First-principles data

When a (110) thin film of Hg1 Tl1 (approx. thickness 11 Å, Li instead of the outermost Hg) is calculated with WC, the computed energy band gap is 0.0 eV.

We ran DFT-HSE06 on a (110) slab of Hf1 Ir1 Sn1 [F-43m] (film 6.7 angstroms in thickness) and found that its computed energy band gap is 0.0 eV.

When a (101) slab of In2 Mg1 Po4 [I-42m] (film 11.4 angstroms in thickness) is calculated with r2SCAN+D3(BJ)-ATM, the computed energy band gap is 0.9 eV.

When a (100) slab of N1 Ni2 Si2 Sr1 [I4/mmm] (film 7.6 angstroms in thickness) is calculated with DFT-HSE06, the computed energy band gap is 0.0 eV.

We ran mBJ on Al1 Ga1 In2 O6 [P1] and found that its computed energy band gap is 3.2 eV.

When Br3 In1 Mg1 [Pnma] is calculated with HSEsol, the computed energy band gap is 2.7 eV.

We ran HSEsol+SOC on a (0001) slab of Mo5 Ta2 [R-3m] (film 12.8 angstroms in thickness) and found that its computed energy band gap is 0.0 eV.

When Cd2 Mg1 S1 Se2 [Immm] is calculated with PBEsol+D3(BJ) (remark: doubtful: the gap is so narrow that the bands may be crossed or inverted), the computed energy band gap is 0.1 eV.

We ran DFT-r2SCAN on a (10-10) slab of Fe5 Sn1 [P-3m1] (film 10.6 angstroms in thickness) and found that its computed energy band gap is 0.0 eV.

We ran DFT-PBEsol on a (010) thin film of Ga4 Pd1 Pt1 Sc2 (roughly 8 angstroms thick, using the ordered phase's crystallographic axes, outermost gallium atoms replaced by indium) and found that its computed energy band gap is 0.0 eV.

We ran optPBE-vdW on Ho1 Li1 Se2 [R-3m] and found that its computed energy band gap is 0.0 eV.

We ran evGW0@r2SCAN on chalcopyrite AgGaSe2 and found that its computed energy band gap is 1.4 eV. In experiments on it, the band gap is 1.83 eV.

We ran DFT-HSE06 on a (110) slab of Ru1 V3 [Fm-3m] (film 4.2 angstroms in thickness) and found that its computed energy band gap is 0.0 eV.

When a (10-10) slab of Ba1 Ni3 [R-3m] (film 11.7 angstroms in thickness) is calculated with r2SCAN+rVV10, the computed energy band gap is 0.0 eV.

When F6 Ge1 Tl2 [P-3m1] is calculated with DFT-HSE06, the computed energy band gap is 6.0 eV.

When a (100) slab of As4 B2 In3 P1 [Imm2] (film 7.6 angstroms in thickness) is calculated with mBEEF, the computed energy band gap is 0.0 eV.

When a (110) slab of Mg1 Sc1 Zr2 [Pmm2] (film 10.3 angstroms in thickness) is calculated with DFT-HSE06, the computed energy band gap is 0.0 eV.

When a (100) slab of B1 Ca3 Ir2 [C2/c] (film 4.5 angstroms in thickness) is calculated with DFT-HSE06, the computed energy band gap is 0.0 eV.

When O4 Si1 Sr2 [Fddd] is calculated with DFT-HSE06, the computed energy band gap is 5.7 eV.

When a two-dimensional crystal of S2 Sn1 [R-3m] (1L nanosheet) is calculated with r2SCAN+D3(BJ), the computed energy band gap is 2.0 eV. In the lab, S2 Sn1 (P-3m1) shows a band gap of 2.27 eV (monolayer).

When Hf2RePt [Cmmm] is calculated with HSEsol, the computed energy band gap is 0.0 eV.

When a (10-10) slab of Al1 Ta1 Ti1 [P6_3/mmc] (film 15.8 angstroms in thickness) is calculated with DFT (LDA), the computed energy band gap is 0.0 eV.

When a (100) slab of Ga1 In6 Sn2 [C2/m] (film 12.4 angstroms in thickness) is calculated with DFT-HSE06, the computed energy band gap is 0.0 eV.

When a two-dimensional crystal of Br2 Hg1 [P-3m1] (3 ML) is calculated with mBEEF, the computed energy band gap is 2.3 eV. In experiments on bulk Br2 Hg1 (Cmc21), the band gap is 3.6 eV (diffuse reflectance).

We ran DFT-HSE06 on the (110) surface of W [Pm-3n] (15.1 Å film) and found that its computed energy band gap is 0.0 eV. In experiments on bulk W (β, Pm-3n), the band gap is 0 eV (a metal, no gap).

We ran DFT-HSE06 on a (11-20) slab of 3R-ScCuO2 (film 9.6 angstroms in thickness) and found that its computed energy band gap is 3.6 eV. Experimentally, bulk ScCuO2 (3-layer polytype, R-3m) has an optical gap of 3.88 eV (powder, UV-vis absorption spectra).

We ran HISS on C1 S1 Sc4 Se2 [Cmmm] and found that its computed energy band gap is 0.0 eV.

When Ba1 O3 Pd1 [C2/m] is calculated with HISS+SOC, the computed energy band gap is 4.2 eV.

We ran DFT-HSE06 on a (100) film of WRh2Co (about 8 Å thick ({0001} on the underlying hexagonal axes), with Cu for the outermost Co) and found that its computed energy band gap is 0.0 eV.

When a (101) slab of Al1 Ru3 Ta2 [P4/mmm] (film 8.8 angstroms in thickness) is calculated with DFT-r2SCAN, the computed energy band gap is 0.0 eV.

When a (100) slab of Ge4 Ta3 Zr2 [P2_1/c] (film 13.0 angstroms in thickness) is calculated with DFT-PBEsol, the computed energy band gap is 0.0 eV.

We ran DFT-HSE06 on a (11-20) slab of C1 Ge3 [R-3m] (film 7.3 angstroms in thickness) and found that its computed energy band gap is 0.0 eV.